DFT results

At the DFT-r2SCAN level, AgAlS2 [P3m1] ((10-10)-plane biaxial strain: -0.5%) shows a minimum optical phonon frequency ω_min at the Γ point (imaginary modes negative) of 37.29 cm^-1.
According to DFT-HSE06, Ca2SnS4 [Pbam] has a unit cell dimension a of 7.073 Å, a b-axis length of 11.44 Å, a length of lattice vector c of 3.944 Å, a ρ_calc of 3.403 g/cm³, a mean nearest-neighbour distance of 2.619 Å and a mean interatomic distance between sulfur and its 5 nearest neighbouring atoms of 2.813 Å. As measured, Ca2SnS4 (orthorhombic, Pnma) has a density of 2.9256 g/cm³ (calculated from X-ray cell).
According to PET-OMAD-S (machine-learned potential), Mn [R-3m] ((0001)-plane biaxial strain: -1%) (remark: without LO-TO splitting) has a highest-frequency Γ mode without LO–TO splitting of 294 cm^-1.
At the N12-SX level, Ti2SSeTe2 [P3m1] shows a calculated bandgap energy of 0.00 eV.
At the DFT-PBEsol level, BaPb3O4 [I4mm] (+0.75% uniaxial deformation along [100]) shows a minimum optical phonon frequency ω_min at the Γ point (imaginary modes negative) of 57.75 cm^-1, a mean electronic dielectric constant ε_∞ of 6.260 and a polarization-averaged long-wavelength refractive index of 2.502.
According to WC, chalcopyrite CuInS2 [I-42d] has an enthalpy of formation of -0.52 eV/atom. Measurements on it find a formation enthalpy of -222 kJ/mol, or -0.574 eV per atom (give or take 0.034, from 902 to 1,110 K, by Knudsen-cell mass spectrometry).
According to PET-MAD-S 1.6 (machine-learned potential), TiTaWRu3 [P3m1] (remark: doubtful: the cell is unstable against strain in DFT) has an elastic modulus C11 of 281.1 GPa, an elastic modulus C12 of 173.2 GPa, an elastic modulus C13 of 152.6 GPa, an elastic modulus C33 of 296.4 GPa and an elastic modulus C44 of 19.41 GPa.
According to SevenNet-l3i5 (machine-learned potential), Pt3Hg2 [P-3m1] has a cell volume per atom of 17.9 Å3/atom.
According to DFT (LDA), Ag4Ge2S2Te3Se [P1] has an enthalpy of formation of -0.10 eV/atom.
At the GFN1-xTB (tight binding) level, rhombohedral WS2 (-1.6% uniaxial deformation along [1-100]) (remark: doubtful: it relaxed to a cell whose proportions differ from the given one's by over 8%) shows a calculated E_g (direct) of 2.099 eV. In experiments on unstrained WS2 (3R, R3m), the smallest direct gap is 2.06 eV (77 K, A exciton transition energy, exciton binding not added).
At the PET-OMat-S (machine-learned potential) level, Co2As2O7 [C2/m] (at 15 gigapascals) shows a minimum optical phonon frequency ω_min at the Γ point (imaginary modes negative) of -140.4 cm^-1.
At the r2SCAN+D3(BJ) level, LaYGaAl [F-43m] shows a cell volume per atom of 24.6 Å3/atom.